Within DFT (PBEsol), tetragonal TaMoCo<sub>6</sub> (P4/mmm) (under 7.5 GPa) is found to have a (V − V<sub>0</sub>)/V<sub>0</sub> of -2.471 %. Ga2PSb (R3m) (-2% biaxial strain in the (0001) plane) was studied in DFT (LDA), where its mean density of states in a window of roughly ±0.2 eV centred on E<sub>F</sub> equals 0.045 states/eV per atom, its strain-induced change in total energy equals 9.273 meV per atom and its avg. in-plane stress (+ = tension) equals -3.253 GPa. Within PBE+D3(BJ), trigonal SnSSe (P-3m1) (-1.6% (0001) biaxial strain) (remark: doubtful) is found to have a mean electronic dielectric constant ε<sub>∞</sub> of 9.942. orthorhombic Cu<sub>2</sub>InGaO<sub>4</sub> (Pmma) was studied in SevenNet-0+D3(BJ) (machine-learned potential), where its K<sub>0</sub> equals 143 GPa. Within DFT (PBE), In2GaPSb2 (C2/m) is found to have an a-axis length of 6.134 Å, a cell length b of 5.925 Å, a c-axis lattice parameter of 17.88 Å, a density ρ of 5.875 g cm⁻³, an average nearest-neighbor distance of 2.683 Å and a lattice parameter β (conventional cell) of 92.86 deg. Within DFT (r2SCAN), monoclinic Mg<sub>2</sub>P<sub>2</sub>O<sub>7</sub> (C2/m) (at the lattice parameters of Mg<sub>2</sub>As<sub>2</sub>O<sub>7</sub>) is found to have a calculated direct gap E<sub>g</sub>,dir of 5.786 eV. Within PBE+D3(BJ), rhombohedral Bi2Se3 (R-3m) (-0.8% biaxial strain in the (0001) plane) (remark: without LO-TO splitting) is found to have an ω<sub>max</sub>(Γ) of 181 cm-1. Experimentally, unstrained Bi2Se3 (rhombohedral alpha, R-3m) has a highest zone-centre phonon of 172 cm⁻¹ (single crystal, Raman spectroscopy). A 2D form of HfZrSe<sub>4</sub> (biaxial in-plane strain ε = +0.8%) was studied in DFT (PBEsol), where its ionization potential (IP) equals 5.60 eV. Within DFT (PBEsol), AgInGa2C2 (P-3m1) (at 3 GPa) is found to have an a-axis length of 3.366 Å, a c-axis lattice parameter of 9.284 Å, a density ρ of 7.037 g cm⁻³, an average nearest-neighbor distance of 2.303 Å and a Ga-site bond length averaged over the 3 nearest neighbours of 1.944 Å. rhombohedral Hf<sub>2</sub>Zr<sub>3</sub>O<sub>10</sub> (R-3m) (under 6 GPa) was studied in DFT (PBEsol), where its calculated band gap E<sub>g</sub> equals 3.46 eV. FeNiB2 (Imma) was studied in PET-OMat-S (machine-learned potential), where its formation energy per atom equals -0.30 eV atom⁻¹. CdMnO2 (R-3m) (-1.2% biaxial strain in the (0001) plane) was studied in DFT (PBE), where its a-axis length equals 3.225 Å, its c-axis lattice parameter equals 16.26 Å, its density ρ equals 6.780 g cm⁻³, its average nearest-neighbor distance equals 2.264 Å, its shortest Mn–neighbor distance in the first coordination shell equals 2.222 Å and its maximum first-shell bond length around manganese equals 2.222 Å. Within r2SCAN+D3(BJ), MnC₂O₆ (P2₁/c) (spin-unpolarized) is found to have an a-axis length of 4.710 Å, a cell length b of 6.541 Å, a c-axis lattice parameter of 7.871 Å, a density ρ of 2.456 g cm⁻³ and an average nearest-neighbor distance of 1.346 Å. Within DFT (r2SCAN), trigonal CuAlO<sub>2</sub> (P3m1) (remark: doubtful: it includes the strain energy of another functional's geometry) is found to have a formation energy per atom of -1.80 eV atom⁻¹. tetragonal SrTiO3 (I4/mcm) was studied in rigid-ion Morse (force field) (remark: doubtful), where its E − E(P63/mmc) equals -74.17 meV per atom. Within DFT (PBEsol), MnSe (P63/mmc) is found to have an a-axis length of 3.679 Å, a c-axis lattice parameter of 6.046 Å, a density ρ of 6.274 g cm⁻³, an average nearest-neighbor distance of 2.607 Å, a shortest Se–neighbor distance in the first coordination shell of 2.607 Å and a maximum first-shell bond length around selenium of 2.607 Å. When MnSe (P63/mmc) is measured, a = 3.87, c = 6.3 Å (NiAs type, powder, 4.2 K, neutron diffraction). When MnSe (Fm-3m) is measured, the density is 5.55 g/cm³ (288 K). Within DFT (PBE), TiVCo2Si2 (Pmc21) (+2.4% uniaxial strain along [001]) is found to have a mean density of states in a window of roughly ±0.4 eV centred on E<sub>F</sub> of 0.781 states/eV per atom, a strain-induced change in total energy of 4.917 meV per atom and a uniaxial stress σ (positive in tension) of 5.292 GPa. Within MACE-MPA-0 (machine-learned potential), tetragonal Ba<sub>2</sub>TiSnO<sub>6</sub> (P4/mmm) is found to have an average volume per atom of 13.8 Å³ per atom. Within AM05, rhombohedral Si<sub>7</sub>C<sub>4</sub>Ge<sub>3</sub> (R3m) (under 3 GPa) is found to have a mean density of states in a window of roughly ±0.4 eV centred on E<sub>F</sub> of 0.237 states/eV per atom. α-BiFeO<sub>3</sub> (+2% strain applied along the [0001] axis) was studied in DFT (PBEsol), where its magnetic moment equals 0.00 μB/atom. In the lab, BiFeO3 (perovskite) shows a saturation moment per atom of 0.01 μB (in a saturating field, 5 K, weak ferromagnetism of canted antiferromagnet, epitaxial film, SQUID magnetometry). tetragonal K<sub>2</sub>ScTa<sub>2</sub>O<sub>8</sub> (P4/mmm) was studied in DFT (PBE), where its density ρ equals 4.832 g cm⁻³, its average nearest-neighbor distance equals 2.252 Å, its a-axis length equals 3.816 Å, its c-axis lattice parameter equals 14.47 Å and its K-site bond length averaged over the 8 nearest neighbours equals 3.146 Å. L10 FeNi (P4/mmm) (+1% biaxial strain in the (001) plane) was studied in DFT (PBEsol), where its a-axis length equals 2.492 Å, its c-axis lattice parameter equals 3.499 Å, its density ρ equals 8.755 g cm⁻³, its average nearest-neighbor distance equals 2.483 Å, its shortest Fe–neighbor distance in the first coordination shell equals 2.483 Å and its maximum first-shell bond length around iron equals 2.492 Å. Measurements on unstrained FeNi (tetrataenite, P4/mmm) find a = 2.533, c = 3.582 Å (X-ray diffraction) and a density of 8.275 g/cm³ (calculated from cell). orthorhombic ZrTi<sub>3</sub>O<sub>8</sub> (C222) (+2.4% (010) biaxial strain) was studied in HSE03, where its calculated band gap E<sub>g</sub> equals 3.27 eV. Within DFT (PBE), Ge5Si11 (Pm) (+2% biaxial strain in the (010) plane) is found to have an average volume per atom of 22.0 Å³ per atom.